r2SCAN gives Pt6GeSi2 (space group P-6) a volume of 15 Å³/atom.
PBE predicts that MoFe2B4 (space group Immm) ((100) plane strained biaxially by +1.5%) has a density of states within about 0.2 eV of the Fermi level of 0.512 states/eV per atom, a spin polarisation near the Fermi level of -59.63 %, a largest spin moment on one atom of 0.775 μB, an energy relative to the unstrained cell of 6.549 meV/atom and a mean in-plane stress, positive in tension of 8.538 GPa.
PBE predicts that MoGeHf (space group I4mm) has a density of states within about 0.2 eV of the Fermi level of 0.412 states/eV per atom and a mean Fermi velocity of 3.071 10⁵ m/s.
r2SCAN gives Sc3InAlN5 (space group Cm) ((100) plane strained biaxially by +1.2%) a volume of 11 Å³/atom.
PET-OMat-S (machine-learned potential) predicts that GaBNAs (space group R3m) has a bulk modulus of 129 GPa.
r2SCAN+SOC predicts that ScF3 (space group Pm-3m) has a longitudinal speed of sound in a polycrystal of 7.831 km/s, a transverse speed of sound in a polycrystal of 4.122 km/s and an elastic Debye temperature of 538.9 K.
LDA+SOC predicts that InGaNAs (space group P3m1) (+1% biaxial strain in the (11-20) plane) has a computed band gap of 0.0 eV.
PBE predicts that L12 TiCo3 ((110) plane strained biaxially by -1%) (remark: doubtful) has a spin polarisation near the Fermi level of -50.35 %.
HSEsol gives VAlO3 (space group R3c) (alternating spin-up and spin-down (10-10) planes) a largest spin moment on one atom of 1.520 μB.
optB88-vdW gives CdHgSe2 (space group P3m1) a lowest optical phonon at the zone centre (negative if imaginary) of 25.79 cm⁻¹.
Experimentally, GaP (F-43m) has a bulk modulus of 88.7 GPa. PBE gives GaP (space group P-6m2) a bulk modulus of 73 GPa.
PBEsol predicts that Fe2CoCu (space group Pmmm) has a volume of 11 Å³/atom.
PBEsol gives RbVBr3 (space group P63/mmc) (remark: doubtful: the run may have ended in a false, metastable or unconverged electronic or spin state) a net moment of 0.5 μB/atom.
PBE0 gives Bi3SbS6 (space group R3m) a computed band gap of 1.5 eV.
rev-vdW-DF2 gives ferroelectric orthorhombic HfO2 ((001) plane strained biaxially by +1.5%) a mean electron mass of 1.87 m_e.
PBE gives GaAlO3 (space group Cm) (+1.2% shear deformation between [001] and [010]) a mean electron mass of 0.31 m_e.